With DFT-r2SCAN, we obtain for rhombohedral CdAlSbSe [R3m, no. 160] a θ<sub>D</sub> from the mean sound velocity of 239.7 K.
With PET-OMat-S (machine-learned potential), we obtain for Ta4CoP [I422] a V/N of 15.6 Å³/atom.
Calculations on Na2MgGeTe4 [I-42m] with TM yield a formation energy from the elements of -0.64 eV/atom.
With HISS, we obtain for tetragonal MnPt<sub>8</sub> [I4/mmm, no. 139] (+6.75% shear, axes [100] and [001]) an average DOS within approximately ±0.2 eV of the Fermi level of 0.427 states/eV per atom, a spin polarisation of the electronic states near the Fermi level of -11.41 % and a maximum local spin moment of 4.380 μB.
Calculations on K2NiF4-type Ca2SiO4 [I4/mmm] (+1% biaxial strain in the (100) plane) with PET-OMat-S (machine-learned potential) yield a V/N of 11.0 Å³/atom. As measured, unstrained Ca2SiO4 (P21/c) has a volume of 12.33 Å³/atom (diffraction).
With DFT-r2SCAN, we obtain for trigonal Cu<sub>2</sub>Al<sub>3</sub> [P-3m1, no. 164] (-1% strain applied along the [11-20] axis) a lowest optical phonon frequency at Γ (imaginary shown as negative) of 129.5 cm⁻¹.
With DFT (LDA), we obtain for Li2InO2F [P-3m1] a formation energy from the elements of -2.34 eV/atom.
With HSEsol, we obtain for Ag10PtAu [Fmmm] (+3% biaxial strain in the (100) plane) an average DOS within approximately ±0.4 eV of the Fermi level of 0.236 states/eV per atom and an avg. in-plane stress (+ = tension) of 5.285 GPa.
Calculations on rhombohedral CsLuO<sub>2</sub> [R-3m, no. 166] with SG4 yield a lowest optical phonon frequency at Γ (imaginary shown as negative) of 49.97 cm⁻¹.
With PET-OMat-S (machine-learned potential), we obtain for monoclinic PtNiCuAl<sub>2</sub> [Cm, no. 8] a V/N of 14.7 Å³/atom.
Calculations on trigonal ZrNb<sub>3</sub>C<sub>2</sub>P<sub>2</sub> [P3m1, no. 156] (with the lattice vectors of TiNb<sub>3</sub>C<sub>2</sub>P<sub>2</sub>) with DFT-HSE06 yield a theoretical E<sub>gap</sub> of 0.00 eV.
Calculations on TiCo2Ge [Fm-3m] with DFT-HSE06 (remark: doubtful) yield an average DOS within approximately ±0.2 eV of the Fermi level of 0.111 states/eV per atom, a spin polarisation of the electronic states near the Fermi level of 99.81 % and a maximum local spin moment of 1.378 μB.
With HSEsol, we obtain for trigonal Al<sub>2</sub>BP<sub>2</sub>As [P3m1, no. 156] a theoretical E<sub>gap</sub> of 1.65 eV.
Calculations on tetragonal YTiGe [P4/nmm, no. 129] (with the lattice vectors of YZrGe) with DFT-HSE06 yield an average DOS within approximately ±0.2 eV of the Fermi level of 0.790 states/eV per atom.
Calculations on D03 Fe<sub>3</sub>Ga (under 6 GPa) with DFT-HSE06 yield a V/N of 12.3 Å³/atom. Experimentally, Fe3Ga (Pm-3m) at ambient pressure has a volume of 12.45 Å³/atom (diffraction).
With PET-OMAD-S+D3(BJ) (machine-learned potential), we obtain for Li2MgI4 [Cmmm] a G<sub>VRH</sub> of 15.80 GPa, a Hill Young's modulus E<sub>H</sub> of 38.59 GPa, a Poisson's ratio from the Hill-averaged bulk and shear moduli of 0.221, a v<sub>L</sub> (polycrystal) of 3.032 km/s, a transverse acoustic velocity v<sub>T</sub> in polycrystalline form of 1.815 km/s and a θ<sub>D</sub> from the mean sound velocity of 199.3 K.
Calculations on monoclinic Ag<sub>2</sub>B<sub>2</sub>TeSe<sub>3</sub> [C2, no. 5] with DD-r2SCANH yield a theoretical E<sub>gap</sub> of 2.35 eV.
Calculations on cubic ZrCu<sub>2</sub>Zn [Fm-3m, no. 225] with DFT-PBEsol yield an average DOS within approximately ±0.2 eV of the Fermi level of 0.326 states/eV per atom, a mean Fermi speed of 5.563 10⁵ m/s, a G<sub>VRH</sub> of 46.25 GPa, a Hill Young's modulus E<sub>H</sub> of 124.8 GPa, a C<sub>11</sub> of 176.1 GPa and a C<sub>12</sub> of 119.8 GPa.
With DFT-PBEsol, we obtain for Sr3Al2O6 [I4/mmm] (remark: without LO-TO splitting) a highest phonon wavenumber at q = 0 (without LO–TO splitting) of 719 cm⁻¹.
With DFT-r2SCAN, we obtain for Nb6IrAl [Pm-3] a density of 9.384 g/cm^3, an average distance from each atom to its closest neighbor of 2.628 Å, an a-axis length of 5.160 Å and an average of the 14 shortest interatomic distances from the Nb site of 2.999 Å.
Calculations on orthorhombic Cd<sub>2</sub>ZrO<sub>4</sub> [Pbam, no. 55] with DFT-PBEsol yield an electron band mass of 0.26 mₑ.
Calculations on tetragonal Pd<sub>5</sub>AgTe [P4/mmm, no. 123] with DFT-PBEsol (remark: without LO-TO splitting) yield a highest phonon wavenumber at q = 0 (without LO–TO splitting) of 211 cm⁻¹.
With r2SCAN+rVV10, we obtain for W2SnS5Te [Cm] a formation energy from the elements of -0.52 eV/atom.
Calculations on Mg2ZnO3 [C2/c] with PET-OMat-S+D3(BJ) (machine-learned potential) yield a lattice thermal conductivity (κ<sub>xx</sub> + κ<sub>yy</sub> + κ<sub>zz</sub>)/3 at 300 K of 11.30 W m-1 K-1 and a κ<sub>l</sub>,avg (300 K, no isotope scattering) of 11.55 W m-1 K-1.